According to PET-MAD-S 1.6 (machine-learned potential), NaCuS in P4/nmm (+1% biaxial strain in the (001) plane) has a V/N of 16.8 Å3/atom. In the lab, Si3N4 (P63/m) shows a volume of 10.39 Å³/atom (150 K, diffraction). According to PET-MAD-S 1.6+D3(BJ) (machine-learned potential), β-trisilicon tetranitride (started as P63/m) has a V/N of 10.3 Å3/atom. According to optB88-vdW, La2WS6 in R-3, rhombohedral has a V/N of 22.3 Å3/atom. According to MACE-MPA-0 (machine-learned potential), TaNbC2 in Pmm2, orthorhombic has a V/N of 11.7 Å3/atom. At the PBEsol level, Ru5Cu2Al7 in P4/mmm (+2.4% biaxial strain in the (001) plane) shows a V/N of 13.5 Å3/atom. At the PBE level, Au2BiSn in P-6m2, hexagonal shows a V/N of 25.7 Å3/atom. According to RPBE, Pb4SnSe5 in I4/mmm has a V/N of 31.4 Å3/atom. In the lab, LiNbO3 (R3c) shows a volume of 10.62 Å³/atom (300 K, diffraction). According to LDA, LiNbO3 in Amm2 has a V/N of 12.0 Å3/atom. At the rigid-ion Morse (force field) level, SnSi3O8 in C2, monoclinic (+1.5% uniaxial strain along [010]) shows a V/N of 15.0 Å3/atom. According to PET-MAD-S 1.6+D3(BJ) (machine-learned potential), In2Ga2SSe3 in P3m1, trigonal (+1% biaxial strain in the (0001) plane) has a V/N of 26.3 Å3/atom. At the PET-OMat-S (machine-learned potential) level, Sn3Si5 in R3m, rhombohedral (+1% biaxial strain in the (0001) plane) shows a V/N of 26.3 Å3/atom. As measured, HfSiO4 (I41/amd) has a volume of 10.73 Å³/atom (diffraction). At the PET-OMAD-S (machine-learned potential) level, HfSiO4 in P-3m1 shows a V/N of 22.3 Å3/atom. According to PBEsol, Fe9PtNi2 in P4/mmm, tetragonal (at 15 GPa) has a V/N of 10.8 Å3/atom. According to PBE+D3(BJ), Sn5CdO6 in Pmm2, orthorhombic (-1% biaxial strain in the (001) plane) has a V/N of 16.9 Å3/atom. According to MACE-MPA-0 (machine-learned potential), CrCoAs2 in Pmc21 has a V/N of 14.3 Å3/atom. Experimentally, Nb (Im-3m) at ambient pressure has a volume of 18.56 Å³/atom (diffraction). At the PBE level, Nb in Im-3m (at 10 GPa) shows a V/N of 17.1 Å3/atom.